* Au5SiSb in No. 123: LAK (remark: doubtful) electronic DOS in a window of about ±0.4 eV centered on the Fermi energy 0.274 states/eV per atom
* Si7C3 in No. 119, V_C[0] (site 2 of 2), 50-atom cell: r2SCAN meta-GGA electronic DOS in a window of about ±0.4 eV centered on the Fermi energy 0.153 states/eV per atom
* TiCoPtAl in No. 119: DFT-LDA electronic DOS in a window of about ±0.4 eV centered on the Fermi energy 0.664 states/eV per atom
* MoReS3Te in No. 6, Sb_Mo (3-fold site), 1 in 4: r2SCAN+rVV10 electronic DOS in a window of about ±0.4 eV centered on the Fermi energy 0.323 states/eV per atom
* Mo6PtAl in No. 115, Mo_Pt[0], 32-atom cell: HSEsol electronic DOS in a window of about ±0.4 eV centered on the Fermi energy 0.546 states/eV per atom
* Ca2Pt4CuSi3 in No. 115, Cu_Si[0] (4-fold site), 30-atom cell: r2SCAN meta-GGA electronic DOS in a window of about ±0.4 eV centered on the Fermi energy 0.453 states/eV per atom
* Zr3CoSi3 in No. 12, Hf_Zr (7-fold site), 1 in 18: r2SCAN meta-GGA electronic DOS in a window of about ±0.4 eV centered on the Fermi energy 0.508 states/eV per atom
* Zr6C5O in No. 12: GGA-PBEsol electronic DOS in a window of about ±0.4 eV centered on the Fermi energy 0.221 states/eV per atom
* WTi2C2Si in No. 194, As_Si, 1 in 8: HSE12s electronic DOS in a window of about ±0.4 eV centered on the Fermi energy 0.355 states/eV per atom
* L12 NbRu3, Co_Ru, 16.7% Co: LAK electronic DOS in a window of about ±0.4 eV centered on the Fermi energy 1.113 states/eV per atom
* Pt2B in No. 194, Ir_Pt, 1 in 16: GGA-PBEsol electronic DOS in a window of about ±0.4 eV centered on the Fermi energy 0.501 states/eV per atom
* antiperovskite tetracobalt nitride: GGA-PBEsol electronic DOS in a window of about ±0.4 eV centered on the Fermi energy 1.214 states/eV per atom, spin polarization near EF -69.77 %, maximum atom-resolved spin moment 1.920 μ_B; vs observed: Co4N (Pm-3m): ordered moment = 1.43 μB (film, for Co, 300 K, XMCD)
* BaIn4Sb2 in No. 12, V_In[0] (6-fold site), 28-atom cell: HSE06 hybrid DFT (remark: doubtful: the average over energy may be far from the value at the Fermi level itself, and can even change the other way) electronic DOS in a window of about ±0.4 eV centered on the Fermi energy 0.307 states/eV per atom
* chrome carbide in No. 63, Fe_Cr (site 2 of 2), 1 in 18: v2-sregTM electronic DOS in a window of about ±0.4 eV centered on the Fermi energy 0.811 states/eV per atom
* Ni7Al in No. 225: r2SCAN+rVV10 electronic DOS in a window of about ±0.4 eV centered on the Fermi energy 0.968 states/eV per atom, spin polarization near EF -61.59 %, maximum atom-resolved spin moment 0.833 μ_B
* Cu6NbWTe8 in No. 115, Te_i[0], 32-atom cell: GGA-PBEsol electronic DOS in a window of about ±0.4 eV centered on the Fermi energy 0.324 states/eV per atom
* Pd2AuSnSb in No. 156, Pb_Sn, 1 in 6: DFT-LDA electronic DOS in a window of about ±0.4 eV centered on the Fermi energy 0.409 states/eV per atom
* La3Ru2 in No. 167: SCAN+rVV10 electronic DOS in a window of about ±0.4 eV centered on the Fermi energy 0.601 states/eV per atom
* Fe4Co5Ni7 in No. 10: HSE06 hybrid DFT electronic DOS in a window of about ±0.4 eV centered on the Fermi energy 0.278 states/eV per atom, spin polarization near EF -27.49 %, maximum atom-resolved spin moment 3.336 μ_B
* UCu2As2 in No. 164: rVV10 electronic DOS in a window of about ±0.4 eV centered on the Fermi energy 0.733 states/eV per atom, spin polarization near EF 88.31 %, maximum atom-resolved spin moment 1.859 μ_B
* MgHf4Se8 in R-3m: r2SCAN meta-GGA electronic DOS in a window of about ±0.4 eV centered on the Fermi energy 0.332 states/eV per atom
* Pd3Pb2Te2 in No. 59, B_i[0], 28-atom cell: GGA-PBEsol electronic DOS in a window of about ±0.4 eV centered on the Fermi energy 0.353 states/eV per atom
* MgSn4Se5 in No. 12: r2SCAN+rVV10 electronic DOS in a window of about ±0.4 eV centered on the Fermi energy 0.052 states/eV per atom
* Cs2RbNbOF5 in No. 107: GGA-PBEsol (remark: doubtful: a missing or small moment may come from starting with too little spin, or none) electronic DOS in a window of about ±0.4 eV centered on the Fermi energy 0.299 states/eV per atom